DFT results

formula; space group; system; theory; result; experimental value
LaRu2GeP; I4mm; -; r2SCAN meta-GGA; "lattice parameter a 4.178 angstrom; lattice parameter c 10.27 angstrom; mass density 8.236 g/cm^3; avg. NN distance r_NN 2.531 angstrom"; -
SrZn2P2; P-3m1; -; DFT (PBEsol); "lattice parameter a 4.050 angstrom; lattice parameter c 7.024 angstrom; mass density 4.667 g/cm^3; avg. NN distance r_NN 2.552 angstrom"; a = 4.1 Å (powder, Guinier X-ray diffraction)
chalcopyrite BeGeN2; -; -; r2SCAN meta-GGA; "lattice parameter a 4.177 angstrom; lattice parameter c 8.429 angstrom; mass density 4.952 g/cm^3; avg. NN distance r_NN 1.794 angstrom"; -
AuGaTe2; I-42d; +2.4% [110] uniaxial strain; DFT (PBEsol); "lattice parameter a 6.283 angstrom; lattice parameter c 12.05 angstrom; mass density 7.287 g/cm^3; avg. NN distance r_NN 2.665 angstrom; shortest Ga–neighbor distance in the first coordination shell 2.652 angstrom; longest Ga bond length in the first coordination shell 2.666 angstrom"; -
TiNb3B4; Cm; -; r2SCAN meta-GGA; "lattice parameter a 6.570 angstrom; length of lattice vector b 6.268 angstrom; lattice parameter c 4.653 angstrom; mass density 6.850 g/cm^3; avg. NN distance r_NN 2.124 angstrom; angle between the a and c axes of the conventional cell 110.7 degrees"; -
full-Heusler LiIrGa2; -; -; DFT (PBEsol); "lattice parameter a 6.016 angstrom; mass density 10.33 g/cm^3; avg. NN distance r_NN 2.605 angstrom"; a = 6.032 Å (295 K, powder X-ray diffraction)
ordered Sc0.75Al0.25N; C2/m; -; r2SCAN meta-GGA; "lattice parameter a 10.31 angstrom; length of lattice vector b 3.113 angstrom; lattice parameter c 5.415 angstrom; mass density 4.223 g/cm^3; avg. NN distance r_NN 2.166 angstrom; angle between the a and c axes of the conventional cell 99.63 degrees"; -
GaBP2; P-4m2; -; r2SCAN meta-GGA; "lattice parameter a 3.488 angstrom; lattice parameter c 5.143 angstrom; mass density 3.781 g/cm^3; avg. NN distance r_NN 2.113 angstrom; shortest Ga–neighbor distance in the first coordination shell 2.292 angstrom; longest Ga bond length in the first coordination shell 2.292 angstrom"; -
Hf2C; R-3m; -; r2SCAN meta-GGA; "lattice parameter a 3.282 angstrom; lattice parameter c 15.70 angstrom; mass density 12.55 g/cm^3; avg. NN distance r_NN 2.262 angstrom"; -
HgCd2TeSe2; Cm; -; r2SCAN meta-GGA; "lattice parameter a 7.707 angstrom; length of lattice vector b 4.455 angstrom; lattice parameter c 10.89 angstrom; mass density 6.316 g/cm^3; avg. NN distance r_NN 2.692 angstrom; mean Te–neighbor distance (4 nearest neighbors) 2.802 angstrom"; -
WMo2Se2Te4; P3m1; +2% biaxial strain in the (0001) plane; r2SCAN+rVV10; "lattice parameter a 3.520 angstrom; lattice parameter c 21.31 angstrom; mass density 7.583 g/cm^3; avg. NN distance r_NN 2.672 angstrom; shortest Te–neighbor distance in the first coordination shell 2.716 angstrom; longest Te bond length in the first coordination shell 2.717 angstrom"; -
FrRuF6; R-3m; -; HSE06 hybrid DFT; "lattice parameter a 8.235 angstrom; lattice parameter c 8.343 angstrom; mass density 4.454 g/cm^3; avg. NN distance r_NN 2.031 angstrom"; -
MgZrAg; P4/nmm; -; r2SCAN meta-GGA; "lattice parameter a 3.327 angstrom; lattice parameter c 11.05 angstrom; mass density 6.064 g/cm^3; avg. NN distance r_NN 2.891 angstrom"; -
In3Al2As4Sb; R3m; -; r2SCAN meta-GGA; "lattice parameter a 4.254 angstrom; lattice parameter c 52.46 angstrom; mass density 4.968 g/cm^3; avg. NN distance r_NN 2.573 angstrom"; -
CdIn2SiO6; R-3; -; r2SCAN meta-GGA; "lattice parameter a 5.452 angstrom; lattice parameter c 13.32 angstrom; mass density 6.775 g/cm^3; avg. NN distance r_NN 1.914 angstrom"; -
manganese distannide; I4/mcm; -; r2SCAN meta-GGA; "lattice parameter a 6.794 angstrom; lattice parameter c 5.599 angstrom; mass density 7.514 g/cm^3; avg. NN distance r_NN 2.866 angstrom"; a = 6.659 Å (CuAl2 (C16) type, X-ray diffraction)
Ga2SiTe; I-42d; -; r2SCAN meta-GGA; "lattice parameter a 5.908 angstrom; lattice parameter c 11.83 angstrom; mass density 4.749 g/cm^3; avg. NN distance r_NN 2.485 angstrom"; -
InGa2AlP4; Cm; -; r2SCAN meta-GGA; "lattice parameter a 13.06 angstrom; length of lattice vector b 3.933 angstrom; lattice parameter c 6.835 angstrom; mass density 3.891 g/cm^3; avg. NN distance r_NN 2.379 angstrom; angle between the a and c axes of the conventional cell 99.95 degrees"; -
ordered CdS0.5Se0.5; Pmn2_1; -; r2SCAN meta-GGA; "lattice parameter a 4.246 angstrom; length of lattice vector b 8.503 angstrom; lattice parameter c 5.994 angstrom; mass density 5.155 g/cm^3; avg. NN distance r_NN 2.572 angstrom"; -
WPt5; P-62m; +2% [1-100] uniaxial strain; r2SCAN meta-GGA; "lattice parameter a 4.878 angstrom; lattice parameter c 4.532 angstrom; mass density 20.90 g/cm^3; avg. NN distance r_NN 2.747 angstrom; shortest W–neighbor distance in the first coordination shell 2.764 angstrom; longest W bond length in the first coordination shell 2.842 angstrom"; -
Ti4MoPd; P4/mmm; -; r2SCAN meta-GGA; "lattice parameter a 3.167 angstrom; lattice parameter c 9.574 angstrom; mass density 6.811 g/cm^3; avg. NN distance r_NN 2.717 angstrom"; -
ScAgSe2; P-3m1; at 2 GPa; DFT (PBEsol); "lattice parameter a 3.823 angstrom; lattice parameter c 6.415 angstrom; mass density 6.357 g/cm^3; avg. NN distance r_NN 2.708 angstrom; shortest Ag–neighbor distance in the first coordination shell 2.770 angstrom; longest Ag bond length in the first coordination shell 2.770 angstrom"; ScAgSe2 (orthorhombic, AgErSe2 type, P212121) at ambient pressure: density 5.33 g/cm³ (X-ray density)
chalcopyrite copper aluminium ditelluride; -; at 0.5 GPa; DFT (PBEsol); "lattice parameter a 5.981 angstrom; lattice parameter c 11.91 angstrom; mass density 5.388 g/cm^3; avg. NN distance r_NN 2.565 angstrom; shortest Te–neighbor distance in the first coordination shell 2.544 angstrom; longest Te bond length in the first coordination shell 2.631 angstrom"; CuAlTe2 (chalcopyrite, I-42d) at ambient pressure: a = 5.96 Å (300 K), density 5.5 g/cm³
TiCoAgCu; P4mm; at 2 GPa; r2SCAN meta-GGA; "lattice parameter a 3.016 angstrom; lattice parameter c 5.977 angstrom; mass density 8.497 g/cm^3; avg. NN distance r_NN 2.520 angstrom; shortest Ti–neighbor distance in the first coordination shell 2.412 angstrom; longest Ti bond length in the first coordination shell 3.102 angstrom"; -